Computed values

Compound & Symmetry & Case & Theory & Remark & Result & measured \\
\hline
TiMo₂Mn & F-43m & - & PBEsol & - & unit-cell parameter a 6.076 Å; D_calc 8.725 g cm⁻³; mean distance to the closest neighbouring atom 2.631 Å & - \\
Ag3CuRu2 & Amm2 & +1.5% biaxial strain in the (001) plane & mBEEF & - & total magnetic moment per atom 0.65 μ_B/atom & - \\
cubic perovskite cesium lead tribromide & - & - & HSE06 & - & V/N 42.4 Å³ per atom & volume = 40.45 Å³/atom (diffraction) \\
θ-tantalum mononitride & - & (10-10)-plane biaxial strain: -1.2% & revTPSS & - & density of states within about 0.2 eV of the Fermi energy 0.028 states/eV per atom & - \\
PdAg₂Sn₄ & C2/m & - & r2SCAN & - & density of states within about 0.2 eV of the Fermi energy 0.345 states/eV per atom & - \\
MoMnCrO₆ & P312 & - & PBEsol & not the ground state; doubtful & enthalpy of formation -1.93 eV per atom & - \\
MgY₂O₄ & Cmce & - & LAK & - & electron effective mass m* 1.10 m0 & - \\
La₄Y₂Si₃Se₃ & C2/m & - & r2SCAN & - & ⟨d⟩ from the Si site to its 6 NNs 2.996 Å & - \\
Y₂S₂Se & C2/m & - & r2SCAN & - & V/N 27.1 Å³ per atom & - \\
WSi₄C₅ & R3m & - & GFN1-xTB (tight binding) & - & theoretical Eg 0.00 eV & - \\
Ta2Nb5 & I4/mmm & +2% biaxial strain in the (001) plane & OFR2 & - & density of states within about 0.2 eV of the Fermi energy 1.511 states/eV per atom & - \\
tin(IV) sulfide & P2₁/c & - & HSE06+D3 & - & unit-cell parameter a 6.339 Å; b-axis lattice constant 8.835 Å; cell length c 6.393 Å; D_calc 3.449 g cm⁻³; mean distance to the closest neighbouring atom 2.399 Å; conventional unit cell angle β 100.4 ° & SnS2 (hexagonal, P-3m1): density = 4.5 g/cm³ \\